GaP (gallium phosphide) (space group R3̄m)
functional: PBE
calculated band gap: 0.81 eV
expt.: GaP (F-43m): band gap = 2.27 eV

InGaAsSb (space group Pm)
functional: PBE
calculated band gap: 0.00 eV

Li3As (space group P63/mmc)
functional: PBE0
calculated band gap: 1.88 eV

CuZn2ScS4 (space group I-42m)
functional: PBEsol
calculated band gap: 1.58 eV

HfTaSe4 (space group P2/m), sheet, 3 layers
functional: optB88-vdW
calculated band gap: 0.00 eV

(100) Zn₃STe₂ surface (space group I4̄m2), film thickness 4.2 Å
functional: HSE06
calculated band gap: 2.75 eV

vacancy-ordered double perovskite Cs₂SnCl₆
functional: GW (G0W0@PBE)
calculated band gap: 5.16 eV
expt.: band gap = 3.9 eV (vacancy-ordered double perovskite)

low cristobalite (SiO₂), (100) slab, film thickness 5.1 Å
functional: HSE06
calculated band gap: 7.42 eV
expt.: bulk SiO2 (phase not stated): band gap = 9.0 eV (indirect)

zircon-type CaCrO₄
functional: RPBE
calculated band gap: 2.35 eV

WMoIn2As2 (space group C2/m), (100) surface, 4.7 Å film
functional: PBE
calculated band gap: 0.00 eV

HfZr₂TiNbN₅ (space group Imm2)
functional: PBEsol
calculated band gap: 0.00 eV

HgZnSSe (space group R3m)
functional: HSE06@PBE
calculated band gap: 1.21 eV

(100) tetragonal ZrO₂ surface, film thickness 7.2 Å
functional: HSE06@PBE
calculated band gap: 5.32 eV
expt.: bulk ZrO2 (tetragonal, P42/nmc): band gap = 5.8 eV

ScNbSi₄ (scandium niobium silicide) (space group Amm2), (010) slab, film thickness 5.5 Å
functional: PBE
calculated band gap: 0.00 eV

In4Ga2P3Sb3 (space group C2)
functional: HSE06
calculated band gap: 0.90 eV

Li₃LaBi₂ intermetallic, (10-10) film, ~12 Å thick
functional: PBEsol
remark: doubtful: the gap is so narrow that the bands may be crossed or inverted
calculated band gap: 0.03 eV

SnSSe (space group P6₃mc), sheet, layer count 4
functional: LDA
calculated band gap: 0.48 eV
expt.: SnSSe (alloy, P-3m1): band gap = 1.59 eV (nanostructure, diffuse reflectance)

BiPTa2O4S4 (space group Cm), sheet, 1 layer
functional: PBE
calculated band gap: 2.37 eV

ordered PdGe₀.₅Si₀.₅ (space group Cm)
functional: PBEsol
calculated band gap: 0.00 eV

InGa₃PBiSb₂ (space group Cm)
functional: PW91
calculated band gap: 0.00 eV

Al2GaP2As (space group P3m1)
functional: PBE0@PBE
calculated band gap: 2.54 eV

wurtzite AlAs (space group P63mc), (11-20) surface, 10.0 Å film
functional: HSE06
calculated band gap: 2.22 eV
expt.: bulk AlAs (F-43m): band gap = 2.16 eV (approximate)

YScInN₃ (yttrium scandium indium nitride), (010) film, ~7 Å thick, indexed on the ordered crystal's axes, outermost Y replaced by Ga
functional: r2SCAN
calculated band gap: 0.81 eV

wurtzite CdS (space group P63mc), (11-20) surface, 6.3 Å film
functional: HSE06@PBE
calculated band gap: 2.86 eV
expt.: bulk CdS (P63mc): band gap = 2.42 eV (bulk)

ordered Mg₀.₅Zn₀.₅O (space group P4/mmm)
functional: HSE06@PBE
calculated band gap: 3.50 eV
expt.: Mg0.5Zn0.5O (alloy, P63mc): band gap = 4.5 eV (film)

SnGeSb₄Te₈ (space group Cm), sheet, layer count 2
functional: PBE+D3(BJ)
calculated band gap: 0.00 eV

Pb₄Zr₂HfTiO₁₂ (space group Amm2)
functional: B3LYP
calculated band gap: 3.82 eV

TiNb₂CN₂ (space group Imm2)
functional: LDA
calculated band gap: 0.00 eV

MoW₂S₃Te₃, sheet
functional: HSE06@PBE
calculated band gap: 1.66 eV

alpha-Zr (space group P63/mmc), (0001) surface, 12.8 Å film
functional: PBEsol+SOC
calculated band gap: 0.00 eV
expt.: bulk Zr (P63/mmc): band gap = 0 eV (a metal, no gap)

BiSb₃Te₆ (space group Pm), sheet, layer count 1
functional: PBE+D3(BJ)
calculated band gap: 0.81 eV
expt.: bulk BiSb3Te6 (alloy, R-3m): band gap = 0.17 eV (FTIR absorption edge)

CoFe intermetallic (space group Pm3̄m), (110) slab, film thickness 3.9 Å
functional: LDA
calculated band gap: 0.00 eV
expt.: bulk CoFe (phase not stated): band gap = 0 eV (metallic, no gap)